rhombohedral Zr2NO in No. 166 (under 10 GPa pressure) was studied in DFT-PBEsol, where its atomic volume equals 11.4 A^3/atom.

Within PET-OMat-S (machine-learned potential), Mg6S4SeTe in P3m1 is found to have an atomic volume of 25.4 A^3/atom.

Within r2SCAN+rVV10, cubic PdLi3 in No. 221 is found to have an atomic volume of 14.4 A^3/atom. As measured, PdLi3 (Fm-3m) has a volume of 14.80 Å³/atom (diffraction).

Within MACE-MPA-0 (machine-learned potential), tetragonal MgAs2O6 in No. 136 is found to have an atomic volume of 9.9 A^3/atom.

Within PET-OMat-S (machine-learned potential), orthorhombic BaCeNCl3 in No. 46 (+1.2% (001) biaxial strain) is found to have an atomic volume of 26.7 A^3/atom.

Within rSCAN, tetragonal Y2CoAl8 in No. 123 is found to have an atomic volume of 17.8 A^3/atom.

Within DFT (LDA), rock-salt ScC in No. 225 is found to have an atomic volume of 12.1 A^3/atom.

trigonal CaSc2Si2O8 in No. 165 (-2.4% (0001) biaxial strain) was studied in DFT-PBE, where its atomic volume equals 14.5 A^3/atom.

Within r2SCAN+D3(BJ), trigonal ordered AlSe0.75S0.25 in No. 156 is found to have an atomic volume of 24.1 A^3/atom.

Within PET-OMat-S (machine-learned potential), rhombohedral ordered CdS0.75Se0.25 in No. 166 (under 1.5 GPa pressure) is found to have an atomic volume of 21.1 A^3/atom.

Within PET-OMat-S (machine-learned potential), white tin (Sn) (+1% (110) biaxial strain) is found to have an atomic volume of 28.8 A^3/atom. Experimentally, unstrained Sn (I41/amd) has a volume of 27.06 Å³/atom (298 K, diffraction).

tetragonal NiAgIn4 in No. 97 was studied in SevenNet-0 (machine-learned potential), where its atomic volume equals 21.2 A^3/atom.

Within DFT (r2SCAN), tetragonal ordered Mg0.5Hg0.25Zn0.25O in No. 99 is found to have an atomic volume of 11.2 A^3/atom.

Within DFT-PBE, L10 AuAg (-1.5% uniaxial deformation along [100]) is found to have an atomic volume of 17.8 A^3/atom.

tetragonal HfWO5 in No. 107 (under 20 GPa pressure) was studied in SevenNet-0 (machine-learned potential), where its atomic volume equals 15.0 A^3/atom.

dhcp Al (+1% (0001) biaxial strain) was studied in MEAM (force field), where its atomic volume equals 16.8 A^3/atom. Measurements on unstrained Al (Fm-3m) find a volume of 16.41 Å³/atom (diffraction).

Within CHGNet 0.3.0 (machine-learned potential), TaNbAl6 in C2/m (at 8 GPa) is found to have an atomic volume of 15.0 A^3/atom.

Within DFT-PBEsol, CoZnO2 in P3m1 (+2.4% biaxial strain in the (0001) plane) is found to have an atomic volume of 11.7 A^3/atom.

Within DFT (r2SCAN), hexagonal HfMoCN in No. 174 is found to have an atomic volume of 11.9 A^3/atom.

tetragonal Pb4HgS5 in No. 119 was studied in DFT (LDA), where its atomic volume equals 32.3 A^3/atom.

orthorhombic Pb2BiTaO6 in No. 38 was studied in DFT-PBEsol, where its atomic volume equals 16.6 A^3/atom.

orthorhombic VCr3C4 in No. 47 was studied in PET-OMat-S (machine-learned potential), where its atomic volume equals 8.6 A^3/atom.

wurtzite CdSe in No. 186 was studied in SevenNet-l3i5+D3(BJ) (machine-learned potential), where its atomic volume equals 28.8 A^3/atom. As measured, it has a volume of 28.05 Å³/atom (diffraction).

Within SevenNet-0 (machine-learned potential), Ge3Si3N8 in R-3m is found to have an atomic volume of 9.3 A^3/atom.